First-principles data

compound  symmetry  system  method  remark  result  measured
cubic perovskite SrSnO$_{3}$  -  -  HSE06  -  volume per atom 13.3 Å^3/atom  SrSnO3 (Pnma): volume 13.07 Å³/atom (diffraction)
CuGaOS  P2$_{1}$/c  hydrogen at an interstitial site ($\mathrm{H_{i}}$)  the study of a defect in HSE06 (with r2SCAN's lattice and size correction)  -  E$_{C}$ − E$_{D}$ (HSE06) 0.34 eV; HSE06 defect acceptor level above the VBM 1.03 eV; HSE06 depth of the defect's deepest level from the nearer band edge 0.34 eV; HSE06 ΔE$_{form}$(H_i, q = +1) at the top of the valence band with the chemical potential taken from H$_{2}$ gas 0.77 eV  -
Zn8In7BP8S8  R3m  no spin  B3LYP  -  formation energy from the elements -0.60 eV/atom  -
Sr3IrO6  P21/c  (011) surface  r2SCAN+rVV10  -  surface energy γ 1.24 J/m2  -
Hf2Mn3Ir  R-3m  -  r2SCAN  -  formation energy from the elements -0.49 eV/atom  -
Mg15Hf48CrN16  Fmm2  -  r2SCAN  the magnetic order is undecided  net spin moment 0.00 μB per atom  -
Mg$_{16}$HfSn$_{7}$Ge$_{8}$P$_{32}$(121) surface  I$\bar{4}$  -  r2SCAN  may be polar  surface energy γ 0.91 J/m2  -
Hf4Zr3N8  C2/m  dilute P solute  r2SCAN  -  heat of solution of phosphorus on the nitrogen sublattice 1.24 eV; heat of solution of phosphorus on the nitrogen sublattice at the solubility limit 1.65 eV; relaxation volume of P on the N site 9.2 Å³  -
NiTeO$_{4}$(100) surface  P2$_{1}$/c  on: anion  r2SCAN+U  -  ΔE_H* (anion site) -0.67 eV  -
orthorhombic PdSi  -  dilute solid solution of lithium  r2SCAN  -  dilute heat of solution of Li -0.71 eV; Li dissolution enthalpy under solute-saturated conditions 0.05 eV; misfit volume of Li -1.8 Å³; binding energy between a vacancy and a solute Li atom -0.36 eV  -
CaSm2Mo4O16  C2/c  -  HSE06  -  density 5.08 g/cm³  -
C15 YbNi$_{2}$  -  -  r2SCAN  -  net spin moment 0.21 μB per atom  -
Y$_{2}$Si$_{3}$O$_{3}$N$_{4}$  P2$_{1}$  -  an estimate of Ce³⁺'s light (PBEsol ΔSCF and a learned potential's force constants, scaled to measurement)  -  estimated Ce³⁺ 5d→4f emission energy 2.77 eV  -
Ca$_{2}$Pd$_{6}$Sb(100) surface  Fm$\bar{3}$m  -  r2SCAN  -  surface energy γ 1.09 J/m2  -
BiInS$_{2}$  P$\bar{1}$  -  r2SCAN  -  volume per atom 27.5 Å^3/atom  -
alpha-PtO$_{2}$  P$\bar{3}$m1  silicon substitutional on oxygen ($\mathrm{Si_{O}}$)  the study of a defect (r2SCAN+rVV10, against HSE06's band edges)  -  defect formation energy at mid-gap under the most favorable growth conditions 8.94 eV  -